Comparing methods with experiment: lattice constant c

Ba2La2NiTe2O12 (R-3): calculated: r²SCAN 27.68 Å | measured: 27.6 Å (295 K, powder X-ray diffraction); 27.472 Å (12 K, powder neutron diffraction)
TbOF (R-3m): calculated: GGA-PBEsol 19.1 Å | measured: 19.13 Å (rhombohedral, hexagonal axes)
alpha-As: calculated: GGA-PBE 10.75 Å; revPBE+D3 9.85 Å; GGA-PBEsol 10.09 Å; DFT-LDA 9.996 Å; PBE+D3(BJ) 10.1 Å; revTPSS 10.42 Å; r²SCAN+D4 10.86 Å; optB86b-vdW 10.49 Å | measured: 10.548 Å (α (metallic, rhombohedral), 299 K); 10.555 Å (arsenic structure, 299 K, X-ray diffraction); 10.55 Å (α (A7), hexagonal axes); 10.542 Å (α-As (hR2-As type), 298 K)
Co4Zr4Si7 (I4/mmm): calculated: GGA-PBE 5.079 Å | measured: 5.09 Å (Co4Zr4Ge7 type)
TaRu (P4/mmm): calculated: r²SCAN 3.391 Å; GGA-PBE 3.425 Å; GGA-PBEsol 3.39 Å | measured: 3.206 Å (diffraction); 3.389 Å (diffraction); 3.37 Å (diffraction)
BaAuP (P63/mmc): calculated: GGA-PBEsol 9.039 Å; r²SCAN 9.115 Å | measured: 8.998 Å (diffraction)
KPrTe2 (R-3m): calculated: GGA-PBEsol 24.21 Å | measured: 24.398 Å (diffraction)
Eu4OCl6 (P63mc): calculated: PBE+U 7.262 Å | measured: 7.156 Å (X-ray diffraction)